Simulation summary

Compound; Space group; Case; Functional; Remark; Result; lab value
PbSiGe2; #115; -; PET-MAD-S 1.6 (machine-learned potential); -; lowest q = 0 optical phonon frequency ν_opt (minus sign if imaginary) 59.79 cm^-1; -
B2 YAu; #221; -; PET-OMat-S (machine-learned potential); -; average volume per atom 23 A^3/atom; volume = 22.54 Å³/atom (diffraction)
ScY2AlO6; #187; on the lattice of ScIn2AlO6; GGA-PBE; -; "arithmetic mean of the Voigt and Reuss shear moduli 78.11 GPa; polycrystalline Young's modulus (Hill) 207.2 GPa; C11 308.0 GPa; C12 180.8 GPa; C13 134.8 GPa"; -
Hf2TiSe4Te2; P3m1; +2.4% biaxial strain in the (0001) plane; r2SCAN+rVV10; doubtful; average DOS within approximately ±0.2 eV of the Fermi level 0.100 states/eV per atom; -
ordered Cd0.5Zn0.5O; #141; on the lattice of MgZnO2; GGA-PBEsol; -; calculated direct band gap 2.698 eV; -
Ag9In5; P3m1; -; GGA-PBE; -; average DOS within approximately ±0.4 eV of the Fermi level 0.353 states/eV per atom; -
CdZn5S5Se; #156; -; PET-OMat-S (machine-learned potential); -; bulk modulus 63 GPa; -
AlB3N4; Imm2; at 2 GPa; PBE0@PBE; -; calculated electronic band gap 4.3 eV; -
Si2CGe; #8; -2% biaxial strain in the (010) plane; GGA-PBEsol; -; "maximum distance from Ge to its first-shell neighbors 2.359 Å; ε_zz (z normal to the (010) plane) 2.076 %"; -
ordered Ge0.75Si0.25O2; #10; +0.8% uniaxial strain along [001]; HSE06@PBE; -; calculated electronic band gap 3.7 eV; -
ordered AlP0.5Sb0.5; #160; -0.8% biaxial strain in the (0001) plane; GGA-PBE; without LO-TO splitting; highest phonon wavenumber at q = 0 (without LO–TO splitting) 407 cm^-1; -
Ge2AsF; #31; -; PBE0@PBE; -; calculated direct band gap 2.108 eV; -
Be2HfCo; #225; -; MACE-MPA-0 (machine-learned potential); -; "C11 106.0 GPa; C12 154.9 GPa; C44 70.26 GPa"; -
cubic PZO; -; -; r2SCAN meta-GGA; -; average volume per atom 14 A^3/atom; PbZrO3 (Pbam): volume = 14.27 Å³/atom (100 K, diffraction)
antimony sulfide; -; 2D form, -0.75% biaxial strain in its plane; GGA-PBEsol; -; "avg. NN distance r_NN 2.511 Å; distance between the outermost atomic planes 5.032 Å; shortest Sb–neighbor distance in the first coordination shell 2.439 Å; maximum distance from Sb to its first-shell neighbors 2.889 Å"; -
cobalt monosilicide; #194; started as wurtzite; MACE-MPA-0 (machine-learned potential); -; average volume per atom 15 A^3/atom; -